According to DFT-PBE, monoclinic AgCu3Ru2S6 in C2/m, monoclinic has a D_calc of 4.848 g/cm^3, an average nearest-neighbor distance ⟨dNN⟩ of 2.221 Å, a lattice parameter a of 6.309 Å, a unit cell dimension b of 10.98 Å, a unit-cell parameter c of 7.250 Å and a conventional unit cell angle β of 109.1 °.

According to DFT-PBEsol, cubic PtCu in Pm-3m, cubic has a density of electronic states g(E) within roughly 0.2 eV on either side of the Fermi level of 1.075 states/eV per atom and an average Fermi velocity of 3.038 10⁵ m/s.

According to DFT-PBEsol, cubic nickel germanide (NiGe) in F-43m, cubic has an enthalpy of formation of 0.31 eV per atom.

According to PET-OMAD-S (machine-learned potential), rhombohedral Au2In3Sb in R3m, rhombohedral has an enthalpy of formation of -0.17 eV per atom.

At the DFT-PBEsol level, orthorhombic ZrNiSi2 in Pmn21, orthorhombic (-1.5% (010) biaxial strain, out-of-plane dimension fixed) shows a calculated bandgap energy of 0.00 eV.

At the DFT (LDA) level, 2H-vanadium diselenide shows a magnetic moment of 0.18 Bohr magnetons per atom.

At the DFT-HSE06 level, Mg4Hg2SeSTe4 in C2 shows a calculated minimum direct band gap of 1.734 eV.

At the PBE+U level, orthorhombic EuY4Ge2Si2 in Cmce, orthorhombic shows a magnetic moment of 0.00 Bohr magnetons per atom.

At the SevenNet-l3i5 (machine-learned potential) level, 6H-SiC in P63mc (+1% biaxial strain in the (0001) plane) shows a mean atomic volume of 10.7 A^3/atom. Measurements on unstrained SiC (6-layer polytype, P63mc) find a volume of 10.36 Å³/atom (diffraction).

At the revPBE level, orthorhombic sodium metasilicate (Na2SiO3) in Cmc21, orthorhombic (remark: doubtful: it includes the strain energy of another functional's geometry) shows an enthalpy of formation of -2.21 eV per atom. When it is measured, the formation enthalpy is -363 kcal/mol (298 K).

According to DFT-PBEsol, monoclinic TiMo2NiGe8 in Pm, monoclinic (-3% (010) biaxial strain) has a calculated bandgap energy of 0.00 eV.

At the SevenNet-0 (machine-learned potential) level, CuNiAl3 in P3m1 (remark: without LO-TO splitting) shows a highest optical phonon frequency at Γ of 326 cm^-1.

At the rigid-ion Morse (force field) level, rhombohedral ferric oxide (Fe2O3) in R-3c, rhombohedral (+1% (10-10) biaxial strain) shows a mean atomic volume of 9.6 A^3/atom. As measured, unstrained Fe2O3 (C2/c) has a volume of 10.07 Å³/atom (293 K, diffraction).

At the HSE06@PBE level, alpha-lithium metaborate ([001] axis strained uniaxially by -1.5%) shows a calculated bandgap energy of 7.58 eV. As measured, unstrained LiBO2 (P21/c) has an optical gap of 7.56 eV (vacuum-UV transmission cutoff).

According to GLLB-SC, TiO2 in P42/nmc has an electron effective mass of 1.03 m_0. In experiments on TiO2 (anatase, I41/amd), the electron mass is 1 m_e (smallest effective mass, slightly oxygen-deficient).

At the GFN1-xTB (tight binding) level, WMo3S4Se4 in Pm (remark: doubtful: it relaxed to a cell whose proportions differ from the given one's by over 8%) shows a mean atomic volume of 18.6 A^3/atom.